DFT results

* CaSiO3-walstromite: HSE calculated minimum direct energy gap 6.59 eV
* trigonal CaAg2Te2 in P-3m1: r²SCAN+rVV10 calculated minimum direct energy gap 1.46 eV
* orthorhombic BONH2 in Pna21: HSE calculated minimum direct energy gap 7.21 eV
* Th3P4-type Ti3N4: HSE calculated minimum direct energy gap 1.04 eV
* tetragonal WSbOF9 in P4/n: HSE calculated minimum direct energy gap 6.14 eV
* Gd4Al4O11 in Pm: HSE calculated minimum direct energy gap 2.51 eV
* monoclinic SnGeTe2 in P21/m: HSE calculated minimum direct energy gap 0.77 eV
* orthorhombic KNaLiP7 in P212121: HSE calculated minimum direct energy gap 2.94 eV
* cubic Rb2Pt in Pn-3m: HSE calculated minimum direct energy gap 1.82 eV, calculated SOC-corrected band gap 1.21 eV
* monoclinic Pb2BiAuS4 in Cm: HSE calculated minimum direct energy gap 1.48 eV
* Al3BN4 in Pmn21: HSE calculated minimum direct energy gap 6.06 eV, density 3.37 g/cm3, formation energy ΔEcp relative to the most competing phases 168 meV atom⁻¹
* monoclinic Nb2SiTe4 in P21/c: rev-vdW-DF2 calculated minimum direct energy gap 0.46 eV
* tetragonal IrZnTl2 in P42/mnm: HSE calculated minimum direct energy gap 0.49 eV
* cubic K6Mg3As4S12 in I-43d: HSE calculated minimum direct energy gap 3.84 eV, density 2.27 g/cm3, formation energy ΔEcp relative to the most competing phases 37 meV atom⁻¹
* CoS in F-43m: HSE calculated minimum direct energy gap 2.84 eV
* PbZrO3 in R3c: HSE calculated minimum direct energy gap 4.07 eV, calculated SOC-corrected band gap 3.77 eV
* tetragonal GaSbO4 in P-421m: HSE calculated minimum direct energy gap 3.09 eV, calculated SOC-corrected band gap 3.09 eV
* cubic BaSrHgGe in F-43m: HSE calculated minimum direct energy gap 0.64 eV
* rhombohedral CdZnGe2O6 in R3: HSE calculated minimum direct energy gap 3.21 eV, density 7.01 g/cm3, formation energy ΔEcp relative to the most competing phases 138 meV atom⁻¹
* monoclinic Sb2TeO8 in P21/c: HSE calculated minimum direct energy gap 2.46 eV
* rhombohedral Al6Ge5 in R-3c: HSE calculated minimum direct energy gap 1.12 eV
* norbergite-type Al3BO6: HSE calculated minimum direct energy gap 7.78 eV, density 3.79 g/cm3, formation energy ΔEcp relative to the most competing phases 28 meV atom⁻¹
* LiSbSe2 in Fd-3m: r²SCAN calculated minimum direct energy gap 1.52 eV
* MgSnN2 in Pmc21: HSE calculated minimum direct energy gap 2.17 eV [measured: MgSnN2 (alloy, Fm-3m): band gap 2.3 eV]